DFT results

Formula & Space group & System & Theory & Remark & Mean atomic volume [Å³/atom] & measured \\
\hline
Mn₂SeTe & #8 & (010) in-plane biaxial strain of +2% & DFT (PBEsol) & - & 25.9 & - \\
InCuSe₂ & #31 & (010) in-plane biaxial strain of -1% & DFT (PBE) & - & 25.3 & unstrained InCuSe2 (I-42d): volume 24.30 Å³/atom (293 K, diffraction) \\
WHfO₄ & #123 & [001] axis strained uniaxially by -1.5% & MACE-MPA-0 (machine-learned potential) & - & 10.7 & - \\
CdNi3Sn4O12 & Im-3 & - & PBE+U & - & 11.8 & - \\
Hg₂Zn₂S₃Se & #25 & [100] axis strained uniaxially by +0.8% & SevenNet-l3i5+D3(BJ) (machine-learned potential) & - & 23.3 & - \\
Ga₂Mn₂Na₂O₇ & #164 & - & PBE+U & - & 19.1 & - \\
rutile SnO2 & P42/mnm & +0.5% biaxial strain in the (001) plane & DFT-LDA & - & 12.3 & unstrained SnO2 (P42/mnm): volume 11.92 Å³/atom (diffraction) \\
hcp Sc & - & - & PET-MAD-S 1.6 (machine-learned potential) & - & 25.2 & volume 24.97 Å³/atom (diffraction) \\
SiGe₃O₈ & #71 & (001) in-plane biaxial strain of +1.5% & DFT (PBEsol) & - & 9.3 & - \\
CuAu-ordered GaInP2 & P-4m2 & +2.4% biaxial strain in the (001) plane & PET-OMat-S (machine-learned potential) & - & 24.1 & - \\
SnSi₂O₆ & #5 & [100] axis strained uniaxially by +2% & rigid-ion Morse (force field) & - & 15.0 & - \\
MnCrSe₂ & #164 & pressurized to 2.5 GPa & DFT (PBE) & not the ground state & 17.8 & - \\